Calculated properties

Au2AgSb [P-6m2] was studied in SevenNet-l3i5 (machine-learned potential), where its enthalpy of formation equals 0.09 eV/atom. Mo4SSe5Te2 [P3m1] (P3m1 site ordering, fraction of unlike pairs = 15%) was studied in PBE+D3(BJ), where its mass density equals 7.218 g/cc, its average nearest-neighbor distance ⟨d_NN⟩ equals 2.542 Å, its unit-cell edge length a equals 3.314 Å and its unit-cell parameter c equals 25.79 Å. Pt5RuGe2Si [Pm] (biaxially strained by +2% in the (100) plane) was studied in PBE, where its DOS near E_F (about ±0.2 eV) equals 0.505 states/eV per atom, its total energy per atom referenced to zero strain equals 3.850 meV atom⁻¹ and its average in-plane stress (σ_xx + σ_yy)/2 (tensile > 0) equals 2.119 GPa. Within PBE0@PBE, tin monoxide [Pmn2_1] (-1% uniaxial strain parallel to [001]) is found to have a calculated minimum direct band gap of 3.225 eV. Experiment gives unstrained SnO (P4/nmm) a smallest direct gap of 2.27 eV. Within RPBE, Ge4S2SeTe [Cm] (remark: doubtful: it relaxed to a cell whose proportions differ from the given one's by over 8%) is found to have a hole conductivity effective mass (directional harmonic mean) of 0.862 m_e. corundum-type indium oxide (biaxially strained by +1% in the (0001) plane) was studied in PBE+D3(BJ), where its calculated E_gap equals 0.79 eV. As measured, unstrained In2O3 (corundum (α), R-3c) has an optical gap of 3.7 eV. Within GFN1-xTB (tight binding), monoclinic gallium oxide is found to have a volume of 11.2 Å³ per atom. When Ga2O3 (C2/m) is measured, the volume is 10.44 Å³/atom (273 K, diffraction). antifluorite lithium oxide (+3.6% equibiaxial strain in (001), other strain components zero) was studied in r2SCAN+D3(BJ), where its total energy per atom referenced to zero strain equals 15.31 meV atom⁻¹ and its average in-plane stress (σ_xx + σ_yy)/2 (tensile > 0) equals 8.089 GPa. InSbS2 [P-6m2] was studied in PET-MAD-S 1.6 (machine-learned potential), where its frequency of the lowest Γ-point optical mode (negative values denote imaginary frequencies) equals -49.82 1/cm. HfZrBr3Cl3 [P31m] was studied in PBE+D3(BJ) (remark: doubtful: the average over energy may be far from the value at the Fermi level itself, and can even change the other way), where its DOS near E_F (about ±0.2 eV) equals 0.299 states/eV per atom. Within PET-MAD-S 1.6 (machine-learned potential), MgZn4O5 [Imm2] (-1.2% uniaxial strain parallel to [010]) is found to have a total energy per atom referenced to zero strain of 0.585 meV atom⁻¹ and a uniaxial stress (tension positive) of -1.366 GPa. Within SevenNet-l3i5+D3(BJ) (machine-learned potential), Zr2Se3S [Cm] is found to have a bulk elastic modulus of 38 GPa. Sc2Ge2Te5 [P-3m1] ([1-100] axis strained by +1%, remaining dimensions unchanged) was studied in PBEsol0, where its calculated minimum direct band gap equals 1.683 eV. Within PET-OMat-S (machine-learned potential), InBiS2 [P-6m2] is found to have a volume of 30.2 Å³ per atom. YVAl6 [Cmmm] (Amm2 site ordering, fraction of unlike pairs = 80%) was studied in PET-OMAD-S (machine-learned potential), where its volume equals 16.7 Å³ per atom. fcc ruthenium was studied in PBE, where its volume equals 13.7 Å³ per atom. In the lab, Ru (P63/mmc) shows a volume of 13.57 Å³/atom (diffraction). AgCuAl [C2/m] was studied in PET-OMAD-S (machine-learned potential), where its Voigt–Reuss–Hill shear modulus equals 41.62 GPa, its VRH Young's modulus equals 111.6 GPa, its isotropic Poisson ratio (VRH) equals 0.341, its longitudinal sound velocity v_l (polycrystalline) equals 4.745 km s⁻¹, its S-wave velocity of the polycrystalline material equals 2.331 km s⁻¹ and its elastic Debye temperature θ_D equals 320.8 K. SnSi3Ge4 [P-43m] (+2% biaxial strain in the (001) plane) was studied in GFN1-xTB (tight binding) (remark: doubtful: the gap is so narrow that the bands may be crossed or inverted), where its calculated E_gap equals 0.06 eV. Within HSE06@PBE, Cd2Zn2S3Se [P3m1] (+1.5% uniaxial strain along [0001], other dimensions held) is found to have a calculated E_gap of 2.09 eV. Within PBE, HfVSi2 [Pmn2_1] is found to have a DOS near E_F (about ±0.2 eV) of 0.623 states/eV per atom. Pd2InSb [Pmma] was studied in PBE, where its volume equals 20.8 Å³ per atom. Within PBEsol, Cd3InScO6 [R3m] is found to have an effective mass of electrons of 0.15 m_e. NbW3S2Se6 [P3m1] (biaxially strained by +1.2% in the (0001) plane) was studied in r2SCAN+D3(BJ), where its volume equals 20.6 Å³ per atom. Within PBE, Cu2GeO2 [C2/c] is found to have a volume of 13.4 Å³ per atom.